First-principles data

DFT-PBEsol run on CaGa₂SiP₄ [I4̄2m] finished: elastic modulus C33 = 63.23 GPa, elastic modulus C44 = 31.24 GPa, maximum zone-centre vibrational frequency of the computational cell = 480.9 cm^-1, ν_VRH = 0.373, isotropic aggregate V_P = 5.410 km/s, polycrystalline transverse sound velocity = 2.433 km/s
DFT-PBEsol run on Ti3Al [P63/mmc] finished: formation energy from the elements = -0.29 eV/atom [expt.: formation enthalpy = -96 kJ/mol, or -0.25 eV/atom]